SevenNet-l3i5 (machine-learned potential) run on RhAl7 in P-6m2, at 10 GPa finished: V/N = 15.1 Å³/atom
LDA run on Mo3V in #225, at 5 GPa finished: V/N = 14.1 Å³/atom
PET-MAD-S 1.6+D3(BJ) (machine-learned potential) run on C4H9N5 in #15 finished: V/N = 8.6 Å³/atom; vs observed: volume 8.69 Å³/atom (150 K, diffraction)
PBEsol run on PdCo2Fe4Mn in #123 finished: V/N = 11.7 Å³/atom
r2SCAN run on Ni2CuTi5 in #131 finished: V/N = 14.3 Å³/atom
HSE06 run on AgCa2LiCl6 in #146, (0001) plane strained biaxially by +1% finished: V/N = 25.3 Å³/atom
HSE06 run on CuLi4Br5 in #160, +1% [11-20] uniaxial strain finished: V/N = 24.8 Å³/atom
PBEsol run on NbTaLa2O8 in #2 finished: V/N = 13.5 Å³/atom
HSE06+D3(BJ) run on NbWMoS6 in P3m1, +3% uniaxial strain along [11-20] finished: V/N = 17.2 Å³/atom
PBEsol run on MnTeS2 in #166, (0001) plane strained biaxially by -2% finished: V/N = 18.5 Å³/atom
PBEsol run on Mn2YbGe2 in #139 (remark: not the ground state) finished: V/N = 16.1 Å³/atom; vs observed: volume 17.89 Å³/atom (diffraction)
MEAM (force field) run on CoAl3 in P63/mmc finished: V/N = 14.5 Å³/atom
r2SCAN run on Sr3Mg2Li2As4 in P-3m1 finished: V/N = 24.3 Å³/atom
vdW-DF-cx run on LiSeO2F in #11 finished: V/N = 13.5 Å³/atom
r2SCAN+rVV10 run on SbBPAs in #160 finished: V/N = 18.6 Å³/atom
HSE06+D3 run on Si2S3Se in #1, chemically ordered, Cm finished: V/N = 27.2 Å³/atom